{"compound": "Mg4TaAg5", "space_group": "P4/mmm", "method": "PET-OMat-S (machine-learned potential)", "remark": "without LO-TO splitting", "top zone-centre optical mode [1/cm]": 221}
{"compound": "chalcopyrite MgSiP2", "system": "-4.5% uniaxial strain along [110]", "measured": "unstrained MgSiP2 (I-42d): volume 20.65 Å³/atom (diffraction)", "method": "HSE06", "average volume per atom [Å3/atom]": 20}
{"compound": "Cs2VF2I4", "space_group": "I4/mmm", "method": "HSE06", "largest single-site spin moment (m_max) [Bohr magnetons]": 1.048}
{"compound": "NbRu2Cu", "space_group": "P4/mmm", "method": "r2SCAN", "average volume per atom [Å3/atom]": 14}
{"compound": "Ti2Nb2C3", "space_group": "C2/m", "system": "on the lattice of W2Nb2C3", "method": "PBEsol", "D(E) averaged from about 0.2 eV below to about 0.2 eV above E_F [states/eV per atom]": 0.386}
{"compound": "CaCd2P2", "space_group": "P-3m1", "system": "+1% biaxial strain in the (0001) plane", "measured": "unstrained CaCd2P2 (P-3m1): band gap 1.58 eV (powder, photoluminescence)", "method": "LDA", "calculated min. direct gap [eV]": 0.850}
{"compound": "AgNiI4", "space_group": "C2", "system": "+1.5% shear strain between [010] and [100]", "method": "GAM", "largest single-site spin moment (m_max) [Bohr magnetons]": 1.157}
{"compound": "NaLiZnTe2", "space_group": "P3m1", "system": "+1.5% biaxial strain in the (0001) plane", "method": "HSE06", "strain perpendicular to the (0001) plane [%]": -0.952}
{"compound": "LaCoZn3", "space_group": "Pm-3m", "method": "SevenNet-l3i5 (machine-learned potential)", "isotropic aggregate V_P [km s⁻¹]": 4.248, "transverse acoustic velocity v_T in polycrystalline form [km s⁻¹]": 2.118, "Debye temperature Θ_D from the average sound velocity [K]": 263.9}
{"compound": "Yb4P2O", "space_group": "I4/mmm", "method": "PBEsol", "average volume per atom [Å3/atom]": 20}
{"compound": "Rb4SiO4", "space_group": "P-1", "system": "-1% uniaxial strain along [100]", "method": "PBEsol", "average volume per atom [Å3/atom]": 20}
{"compound": "cubic perovskite SrSiO3", "system": "-1.5% biaxial strain in the (001) plane, other dimensions held", "measured": "unstrained SrSiO3 (monoclinic): refractive index 1.637 (at 589 nm, larger of two listed indices)", "method": "HSE06+BSE", "n(589 nm) with excitonic effects": 1.968}